Simulation summary

We ran r²SCAN+rVV10 on Nb2CN in P-6m2 and found that its volume is 11.1 Å³/atom.
When orthorhombic ScGa3O6 in Pna21 is calculated with r2SCAN meta-GGA, the volume is 10.8 Å³/atom.
We ran GGA-PBEsol on rhombohedral MgPoF6 in R-3 and found that its volume is 15.9 Å³/atom.
When tetragonal TaVOs in I4mm is calculated with r2SCAN meta-GGA, the volume is 15.0 Å³/atom.
When trigonal Ca2YS3 in P-3m1 is calculated with r2SCAN meta-GGA, the volume is 22.2 Å³/atom.
We ran r²SCAN+rVV10 on tetragonal PdSi3P4 in I-42m and found that its volume is 18.1 Å³/atom.
When tetragonal Ti3Mo2Zn in P4/mmm is calculated with r2SCAN meta-GGA, the volume is 15.7 Å³/atom.
We ran GGA-PBEsol on tetragonal SrNi2As2 in I4/mmm and found that its volume is 17.1 Å³/atom.
When h-zirconium ruthenium phosphide in P-62m is calculated with r²SCAN+rVV10, the volume is 15.1 Å³/atom.
When rhombohedral Ni2H in R-3m is calculated with r2SCAN meta-GGA, the volume is 8.1 Å³/atom.
We ran r2SCAN meta-GGA on tetragonal strontium metatantalate (SrTa2O6) in P4/mmm and found that its volume is 13.7 Å³/atom. Experimentally, SrTa2O6 (Pnma) has a volume of 13.12 Å³/atom (diffraction).
When LiRh6Be3Si in P-6m2 is calculated with r2SCAN meta-GGA, the volume is 12.8 Å³/atom.
When BiSI in P4/mmm is calculated with r²SCAN+D4, the volume is 32.2 Å³/atom. In experiments on BiSI (Pnma), the volume is 29.62 Å³/atom (diffraction).
When LiSc(CN2)2 in C2/m is calculated with rev-vdW-DF2, the volume is 11.3 Å³/atom.
When tetragonal PdAu2Cd in P4/mmm is calculated with r2SCAN meta-GGA, the volume is 17.2 Å³/atom.
We ran optB86b-vdW on La2PBr2 in P-3m1 and found that its volume is 31.2 Å³/atom.
When hexagonal La2Al2I in P63/mmc is calculated with r²SCAN+rVV10, the volume is 29.4 Å³/atom. Experiment gives it a volume of 29.14 Å³/atom (diffraction).
We ran r2SCAN meta-GGA on tetragonal CaPd5P in P4/mmm and found that its volume is 16.1 Å³/atom.
When monoclinic La2MnGaO6 in C2/m is calculated with r2SCAN meta-GGA, the volume is 12.0 Å³/atom.
We ran r2SCAN meta-GGA on orthorhombic NbSe4 in Pccm and found that its volume is 30.4 Å³/atom.
We ran r2SCAN meta-GGA on hexagonal Na4Al3Si3O12Cl in P63 and found that its volume is 16.6 Å³/atom. Experiment gives Na4Al3Si3O12Cl (P-43n) a volume of 15.26 Å³/atom (301 K, diffraction).
We ran r2SCAN meta-GGA on hexagonal ThFe3Co2 in P6/mmm and found that its volume is 15.0 Å³/atom.
We ran r2SCAN meta-GGA on tetragonal ScCuGe in P4/nmm and found that its volume is 16.5 Å³/atom.
When orthorhombic thallium lead trichloride (TlPbCl3) in Cmcm is calculated with r²SCAN+rVV10, the volume is 29.9 Å³/atom.
When hexagonal Ti4CdInC2 in P-6m2 is calculated with r2SCAN meta-GGA, the volume is 15.0 Å³/atom.
We ran r2SCAN meta-GGA on tetragonal LiCaCu2N2 in P-4m2 and found that its volume is 13.2 Å³/atom.
We ran r2SCAN meta-GGA on orthorhombic NbRhGe in Pnma and found that its volume is 15.4 Å³/atom.
We ran r2SCAN meta-GGA on monoclinic Cs3Na2TaO5 in C2/c and found that its volume is 19.9 Å³/atom.
We ran r²SCAN+rVV10 on tetragonal LiIn2PS2 in I-4m2 and found that its volume is 23.4 Å³/atom.
When triclinic HgInCl4 in P-1 is calculated with r²SCAN+rVV10, the volume is 27.4 Å³/atom.
We ran r2SCAN meta-GGA on orthorhombic YRhSi2 in Immm and found that its volume is 17.6 Å³/atom.
When tetragonal Os2Ir3PtBe3 in I4mm is calculated with r2SCAN meta-GGA, the volume is 12.0 Å³/atom.